## O₂Ti(B) (#12), (001) surface, 18.8-Å-thick slab
r²SCAN results
surface energy: 0.63 J/m2
measured: TiO2 (rutile, P42/mnm): mean surface energy 2.2 J/m² (anhydrous surface)

## M'-O₄TaY (#13)
r2SCAN+D3(BJ) results
volume: 12.2 Å³/atom
measured: volume 12.25 Å³/atom (diffraction)

## orthorhombic B₂Os, neutral B-site vacancy (V_B), B-rich case, periodic cell with 24 atoms
PET-MAD-S 1.6 (machine-learned potential) results
defect formation energy: 1.42 eV

## CHfN₂Zr₂(001) surface (#71), 9.8-Å-thick slab
GGA-PBE results
density of states within about 0.2 eV of the Fermi level: 0.400 states/eV per atom